Calculated properties

Formula & Symmetry & Case & Theory & Result & experimental value \\
\hline
RbVO3 & Pbcm & (010) surface, 17.0 Å film & HSE & theoretical min. direct gap 4.442 eV & bulk RbVO3 (Pbcm): band gap 3.1 eV (powder, 295 K, diffuse reflectance) \\
BaAg2In2 & Cmme & Zr_{Ba} center, 1-in-6 replacement & r2SCAN+SOC & DOS near EF (about ±0.4 eV) 0.578 states/eV per atom & - \\
TaNb2N3 & P2_1/m & H_{N} center (next to 2 Nb and 4 Ta), 1-in-12 replacement & PET-OMat-S (machine-learned potential) & ΔE_sub 2.23 eV & - \\
Al3AsSb2 & I-4m2 & - & TASK & me* 0.27 m0 & - \\